{"compound": "HT-LCO", "system": "temperature: 300", "method": "Boltzmann equation in PET-MAD, on a structure that the potential relaxed and DFT didn't", "share of the lattice thermal conductivity that is tunnelling between modes at 300 K by the Boltzmann equation in a learned potential [%]": 1, "share of the heat-carrying phonons' scattering that is by four-phonon collisions at 300 K by the Boltzmann equation in a learned potential [%]": 15, "free path beyond which half of the heat is carried at 300 K by the Boltzmann equation in a learned potential [nm]": 22.5}
{"compound": "Co3Ge2Y", "space_group": "No. 191", "method": "PBE", "lowest plasma frequency of any direction [eV]": 2.28, "highest plasma frequency of any direction [eV]": 5.83, "root-mean-square Fermi velocity [10⁵ m/s]": 4.30, "resistivity times mean free path [10⁻¹⁶ Ω m²]": 15.5, "resistivity times mean free path, along the best axis [10⁻¹⁶ Ω m²]": 7.2, "resistivity times mean free path, along the worst axis [10⁻¹⁶ Ω m²]": 36.5}
{"compound": "GeH2", "space_group": "Cmcm", "method": "HSE06", "computed band gap [eV]": 3.27}
{"compound": "BeCuMgP2", "space_group": "No. 156", "method": "a learned potential, on a structure that the potential relaxed and DFT didn't", "volume by a learned potential, on a structure that it relaxed and DFT didn't [Å³ per atom]": 14.92, "formation energy by a learned potential, on a structure that it relaxed and DFT didn't [eV per atom]": -0.362, "energy above rivals by a learned potential, on a structure that it relaxed and DFT didn't [meV per atom]": 129}
{"compound": "phosphorus oxynitride", "space_group": "No. 46", "method": "HSE06", "volume [Å³/atom]": 13.4}
{"compound": "AsIn3Se3", "space_group": "No. 156", "method": "r2SCAN+rVV10", "density [g/cm³]": 5.62, "cohesive energy [eV/atom]": 3.29}
{"compound": "N2SiSr", "space_group": "No. 122", "method": "HSE06", "computed band gap [eV]": 4.66, "lab value": "N2SiSr (P21/c): optical gap = 4.2 eV (roughly, at an unstated temperature)"}
{"compound": "RaZrO3", "space_group": "Pm-3m", "method": "HSE06", "computed band gap [eV]": 4.71}
{"compound": "Sn2TeI2", "space_group": "R-3m", "method": "HSE06+D3", "computed band gap [eV]": 1.13}
{"compound": "Au2Ge2LuSc", "space_group": "No. 156", "method": "PBEsol", "phonon-limited resistivity at 300 K along the best direction [μΩ cm]": 57.59, "ratio of the highest to the lowest resistivity by direction": 2.55, "resistivity at 300 K of a square wire 8 nm wide [μΩ cm]": 169.8}
{"compound": "BaHgTe2", "space_group": "No. 141", "method": "HSE06", "computed least direct gap [eV]": 1.99}
{"compound": "L12 zirconium trialuminide", "method": "r2SCAN", "computed band gap [eV]": 0.00, "lab value": "ZrAl3 (tetragonal, I4/mmm): band gap = 0 eV (a metal, no gap)"}
{"compound": "Cs2MgI2Cl2", "space_group": "I4/mmm", "method": "r2SCAN+rVV10", "computed Kane energy of the transition across the least direct gap [eV]": 0.93}
{"compound": "Ni3BeH", "space_group": "P4/mmm", "method": "r2SCAN", "net moment [μB/atom]": 0.00}
{"compound": "Ac2HfO5", "space_group": "No. 62", "method": "r2SCAN", "volume [Å³/atom]": 15.5}
{"compound": "BiMo2O8Tl", "space_group": "No. 49", "method": "r2SCAN", "density [g/cm³]": 6.46, "energy above competing phases [meV/atom]": 11, "cohesive energy [eV/atom]": 5.05}
{"compound": "F2O3ScTa", "space_group": "No. 32", "method": "PBE0", "computed band gap [eV]": 5.09}
{"compound": "B4ReSc", "space_group": "No. 65", "method": "r2SCAN", "highest vibration at Γ, without the longitudinal shift [cm⁻¹]": 989, "lowest optical vibration [cm⁻¹]": 153, "root-mean-square frequency of the vibrations [cm⁻¹]": 550}
{"compound": "D022 TaPd3", "space_group": "I4/mmm", "method": "r2SCAN", "density [g/cm³]": 13.68, "cohesive energy [eV/atom]": 5.55, "states at Fermi level [per eV per atom]": 0.33}
{"compound": "chalcopyrite cadmium germanium phosphide", "space_group": "No. 122", "method": "r2SCAN with independent particles and r2SCAN's gap, where absorption reaches 1 per μm", "photon energy at which absorption reaches 1 per μm [eV]": 1.43}
{"compound": "Cs2F6Po", "space_group": "No. 164", "method": "r2SCAN", "energy of formation [eV/atom]": -2.73}
{"compound": "Cl4LiZr", "space_group": "No. 10", "method": "the Bethe-Salpeter equation (on r2SCAN's bands)", "binding energy of the lowest singlet exciton by the Bethe-Salpeter equation [eV]": 1.515, "height of the lowest singlet exciton above the lowest triplet [meV]": 460.4}
{"compound": "Ba2O6PoTh", "space_group": "No. 14", "method": "r2SCAN", "density [g/cm³]": 7.65, "energy above competing phases [meV/atom]": 10, "cohesive energy [eV/atom]": 5.71}
{"compound": "LuAgTe2", "space_group": "R-3m", "method": "r2SCAN+rVV10", "remark": "without LO-TO splitting", "top optical phonon [cm-1]": 137}